DFT results

[r2SCAN+rVV10] tetragonal Cd7 Ir1 Sb32 Sn16 Zn8 (P-4): incompressibility = 48 GPa
[r²SCAN] L12 VPd3: incompressibility = 185 GPa; vs lab value: VPd3 (I4/mmm): bulk modulus = 180.3 GPa (ultrasonic sound velocities at 10 MHz)
[r²SCAN] orthorhombic Cu1 Rh2 Sr2 (Immm): incompressibility = 70 GPa
[r²SCAN] CaNiSi (Pnma): incompressibility = 87 GPa